| Crystal | Space group | Case | experiment | Theory | Remark | Result |
|---|---|---|---|---|---|---|
| Co$_8$Si | I4/mmm | iron dopant on a cobalt site (Fe$_\text{Co}$) (next to 11 Co and 1 Si), 1 in 24 | - | GAM | - | mean density of states in a window of roughly ±0.4 eV centred on E$_F$ 1.074 states/eV per atom; spin polarization P close to the Fermi level -70.05 %; total spin moment per cell 40.76 Bohr magnetons; largest single-site spin moment (m$_{max}$) 2.760 Bohr magnetons |
| B$_2$InTa$_3$ | P6$_3$/mmc | neutral tantalum vacancy (V$_\text{Ta}$) (6-fold site), 36-atom cell | - | r2SCAN+rVV10 | - | mean density of states in a window of roughly ±0.4 eV centred on E$_F$ 0.352 states/eV per atom |
| Mg$_2$NiO$_4$Zn | Cmmm | - | - | rigid-ion Morse (force field) | not the ground state | polycrystalline transverse sound velocity 4.508 km/s; θ$_D$ from the mean sound velocity 708.0 K |
| AsIn$_5$Sb$_4$ | Cm | neutral arsenic-on-indium antisite defect (As$_\text{In}$) (next to 2 As and 2 Sb), 30-atom cell, from the pure elements | - | LDA | doubtful: it includes the strain energy of another functional's geometry | defect formation enthalpy ΔH$_f$ 1.4 eV |
| Sr4Bi2Sb | I-42d | - | - | HSE06 | - | mean density of states in a window of roughly ±0.4 eV centred on E$_F$ 0.625 states/eV per atom |
| L21 AlMnRh$_2$ | - | cobalt dopant on a manganese site (Co$_\text{Mn}$), 1 in 8 | - | PBEsol | - | substitution energy 0.8 eV |
| CoInNiSb(100) | P2$_1$ | 9.7 Å film | - | PBEsol+DMFT | - | max. long-lived d moment (PM state) 0.456 Bohr magnetons; instantaneous d-shell moment (maximum over sites) 1.450 Bohr magnetons; quasiparticle mass renormalization 1.656 |
| Au$_4$Si$_3$Sr$_2$Zn | C222 | germanium dopant on a silicon site (Ge$_\text{Si}$) (5-fold site), 1 in 9 | - | HSE06 | - | mean density of states in a window of roughly ±0.4 eV centred on E$_F$ 0.327 states/eV per atom |
| HgLaPd | P31m | neutral mercury vacancy (V$_\text{Hg}$), 27-atom cell, from the pure elements | - | r2SCAN+SOC | doubtful: it includes the strain energy of another functional's geometry | defect formation enthalpy ΔH$_f$ 1.8 eV |
| Ca$_2$Cu$_4$Ga$_2$La | C2/m | - | - | PET-OMat-S (machine-learned potential) | - | bulk modulus K 59 GPa |
| Mo$_6$Nb$_5$Ti | Immm | - | - | PBEsol | - | bulk modulus K 224 GPa |
| CuFeSb | P4/nmm | - | - | PET-OMat-S (machine-learned potential) | - | arithmetic mean of the Voigt and Reuss shear moduli 43.07 GPa; E$_{Hill}$ 111.8 GPa; elastic modulus C$_{11}$ 138.2 GPa; elastic modulus C$_{12}$ 87.08 GPa; elastic modulus C$_{13}$ 54.71 GPa; elastic modulus C$_{33}$ 160.7 GPa |
| Al$_{12}$Mo$_3$Ti | Cm | niobium dopant on a molybdenum site (Nb$_\text{Mo}$) (site 1 of 3), 1 in 6 | - | HSE06 | - | substitution energy -0.3 eV |
| Fe5Ga3 | Cmmm | neutral Fe-on-Ga antisite (next to 10 Fe and 2 Ga), 32-atom cell | - | r²SCAN | - | mean outward NN displacement Δr around the defect -0.019 Å; maximum displacement of a host atom from its unrelaxed position 0.049 Å |
| Cd$_2$MgO$_4$Zn | Cm | neutral zinc vacancy (V$_\text{Zn}$) (site 1 of 2), 32-atom cell, from the pure elements | - | PET-OMat-S (machine-learned potential) | - | defect formation enthalpy ΔH$_f$ 5.3 eV |
| IrIn3 | P42/mnm | Al substituting for In (8-fold site), 1 in 24 | - | PET-OMAD-S (machine-learned potential) | - | substitution energy -0.3 eV |
| NiS$_2$Te(11-20) | R-3m | 3.4 Å film | - | PBEsol+DMFT | - | max. long-lived d moment (PM state) 0.166 Bohr magnetons; instantaneous d-shell moment (maximum over sites) 1.115 Bohr magnetons; quasiparticle mass renormalization 1.279 |
| Mn3Co4Al | I4/mmm | Ga substituting for Al, 1 in 4 | - | r²SCAN | - | substitution energy 0.6 eV |
| CdK$_6$Te$_4$ | P6$_3$mc | neutral cadmium vacancy (V$_\text{Cd}$), 44-atom cell | undoped CdK6Te4 (P63mc): band gap 2.51 eV (powder, optical) | r²SCAN | - | theoretical max. energy gap near E$_F$ 1.787 eV; theoretical HOMO-LUMO energy gap ΔE$_{HL}$ 0.000 eV |
| Al$_8$CaSr$_3$ | P3m1 | - | - | WC | - | mean density of states in a window of roughly ±0.4 eV centred on E$_F$ 0.496 states/eV per atom |
| BiRuSc$_2$ | P4/mmm | - | - | r2SCAN+rVV10 | - | mean density of states in a window of roughly ±0.4 eV centred on E$_F$ 0.341 states/eV per atom |
| Ca2MnPd9 | P4/mmm | - | - | PBEsol+DMFT | - | max. long-lived d moment (PM state) 4.128 Bohr magnetons; instantaneous d-shell moment (maximum over sites) 4.201 Bohr magnetons |
| GeSi$_4$Sn | I-4m2 | - | - | optB86b-vdW | - | hole effective mass (harmonic mean over directions) 0.155 m₀ |
| O$_5$Sc$_2$V | I-4 | gallium dopant on a vanadium site (Ga$_\text{V}$) (4-fold site), 1 in 5 | - | PBEsol | - | mean density of states in a window of roughly ±0.4 eV centred on E$_F$ 0.219 states/eV per atom; spin polarization P close to the Fermi level 95.20 %; total spin moment per cell 3 Bohr magnetons; largest single-site spin moment (m$_{max}$) 0.595 Bohr magnetons |
| post-perovskite MgO$_3$Si | - | ruthenium dopant on a magnesium site (Ru$_\text{Mg}$), 1 in 12 | - | HSE06 | - | lattice parameter a 2.677 Å; b 9.169 Å; lattice parameter c 6.680 Å; average of the 8 shortest interatomic distances from the doping site 2.278 Å; volume change per atom 1.358 % |
| CaIn$_2$Ni(001) | Cmcm | 15.0 Å film | - | r2SCAN+rVV10 | - | workfunction 4.2 eV |
| AgC4N3 | Ima2 | sheet, 1 layer | - | HISS | - | IP 6.9 eV |
| Ti3Nb2Al2 | R-3m | (10-11) surface, 7.6 Å film | - | r²SCAN | - | surface formation energy 2.3 J m-2 |
| AlCoFe$_7$Nb$_3$ | P3m1 | neutral cobalt-on-iron antisite defect (Co$_\text{Fe}$) (next to 6 Fe), 36-atom cell, from the pure elements | - | r²SCAN | not the ground state | defect formation enthalpy ΔH$_f$ -0.1 eV |
| InGa6AlN8 | P3m1 | neutral N interstitial, 48-atom cell | - | LDA | - | total spin moment per cell 1 Bohr magnetons; largest single-site spin moment (m$_{max}$) 0.439 Bohr magnetons |
| CrMn3S6 | R-3 | Zn substituting for Mn (site 2 of 2), 1 in 9 | - | PBEsol | - | mean density of states in a window of roughly ±0.4 eV centred on E$_F$ 0.601 states/eV per atom; spin polarization P close to the Fermi level -23.62 %; total spin moment per cell 12.95 Bohr magnetons; largest single-site spin moment (m$_{max}$) 2.379 Bohr magnetons |
| BaO$_6$RuV(11-20) | P312 | 7.7 Å film | - | HSE06 | not the ground state | mean nearest-neighbour distance 1.877 Å; distance between the top and bottom atomic planes of the slab 8.025 Å; minimum nearest-neighbour distance 1.618 Å |